At the DFT-PBEsol level, the (110) surface plane of CuNi3Fe2 (space group P4/mmm, tetragonal) (film 10.5 angstroms in thickness) shows a surface energy of 2.58 J/m².
At the DFT-PBEsol level, a (0001) film of Co3Pd (about 8 Å thick) shows a work function of 5.12 eV.
According to r2SCAN+rVV10, Ni on the Zn site in ZnHf3O (space group Cmcm, orthorhombic) (1-in-6 replacement) has a substitution energy of -0.40 eV.
At the PET-OMat-S (machine-learned potential) level, As substituting for Co in B2 CoGa (space group Pm-3m) (1 in 16) shows a substitution energy of 2.78 eV.
According to DFT-PBEsol, Sn3Ti3ZrHf2 (space group Amm2, orthorhombic) has a density of states within about 0.4 eV of the Fermi level of 0.715 states/eV per atom and an energy of mixing from ZrTiSn and HfTiSn in the P-62m structure of 0.154 meV/atom.
According to DFT-r2SCAN, Co12NiPd3 (space group P-6m2) has a density of states within about 0.4 eV of the Fermi level of 0.764 states/eV per atom, a spin polarisation near the Fermi level of -66.73 % and a largest spin moment on one atom of 1.890 μB.
According to DFT-r2SCAN, the (100) surface plane of Al5Ag4 (space group I4/mmm, tetragonal) (film 17.1 angstroms in thickness) has a surface energy of 0.87 J/m².
Experimentally, bulk MgTe (F-43m) has a band gap of 3.6 eV. According to r2SCAN+D4, a two-dimensional (2D) nanosheet of MgTe (space group R-3m, rhombohedral) (layer count 3) has a calculated smallest direct gap of 3.206 eV.
At the DFT-r2SCAN level, NbTaO5 (space group Cm, monoclinic) (remark: doubtful: it relaxed to a cell whose proportions differ from the given one's by over 8%) shows a volume of 17.3 Å³ per atom.
According to DFT-r2SCAN, the (10-10) surface of InAl2P2As (space group P63mc) (6.9 Å film) has a calculated smallest direct gap of 1.529 eV.
At the DFT-PBEsol level, the (110) surface plane of Si (space group P2_1/m, monoclinic) (H-capped slab of thickness 9.7 Å) shows an ionization potential of 4.72 eV.
At the PBEsol+D3 level, ordered CdSe0.5S0.5 (space group P-4m2, tetragonal) shows an energy of mixing from CdS and CdSe in the F-43m structure of 5.302 meV/atom.
At the DFT-PBEsol level, the (10-10) surface plane of Ni3Rh (space group P6_3/mmc, hexagonal) (film 8.8 angstroms in thickness) shows a density of states within about 0.2 eV of the Fermi level of 1.754 states/eV per atom, a spin polarisation near the Fermi level of -62.00 % and a largest spin moment on one atom of 0.861 μB.
According to DFT-PBEsol, the (001) surface plane of CuTeSe (space group P2_13, cubic) (film 9.4 angstroms in thickness) has a work function of 4.98 eV.
At the GFN1-xTB (tight binding) level, a neutral vacancy on the Si sublattice (next to 4 Ge) in SnSi4CGe4 (space group I-4m2, tetragonal) (50-atom host supercell) shows a density of states within about 0.4 eV of the Fermi level of 0.142 states/eV per atom.
At the PET-OMat-S (machine-learned potential) level, As substituting for Se (next to 3 Zr) in ZrPtSe2Te2 (space group P3m1) (1 in 8) (remark: doubtful: it includes the strain energy of another functional's geometry) shows a substitution energy of 1.39 eV.
At the MS0 level, TiRu3CoRh3 (space group Pmm2, orthorhombic) shows a net magnetic moment of 0.21 μB per atom.
At the MGGAC level, a sheet of Ag2TeI6 (space group P-31m) (2 layers) shows an electron affinity of 4.36 eV.
According to DFT-PBEsol, the (100) surface of Cu2FeSnS4 (space group I-42m) (8.1 Å film) (remark: not the ground state) has a mean distance to the nearest neighbour of 2.224 Å, a distance between the film's outermost nuclei of 7.761 Å and a shortest distance between two atoms of 2.132 Å.
At the MACE-MPA-0 (machine-learned potential) level, a neutral vacancy on the Ti sublattice in Al2Cu3Ti (space group P6_3/mmc, hexagonal) (48-atom simulation cell, with respect to the elemental phases) shows a formation energy of 2.04 eV.
At the DFT-r2SCAN level, the (110) surface plane of GaZnRhIr (space group F-43m, cubic) (film 4.2 angstroms in thickness) shows a surface energy of 2.00 J/m².
At the DFT-PBEsol level, the (010) surface plane of CuYBaSe3 (space group P2_1/m, monoclinic) (film 4.1 angstroms in thickness) shows a surface energy of 0.57 J/m².
At the r2SCAN+SOC level, Bi on the vanadium site in V3S4 (space group P6_3/m, hexagonal) (1-in-12 replacement) (remark: doubtful: it includes the strain energy of another functional's geometry) shows a substitution energy of 5.08 eV.
According to DFT-HSE06, a sheet of GeSe (space group R-3m) (4 layers) has a mean electron effective mass of 0.27 electron masses.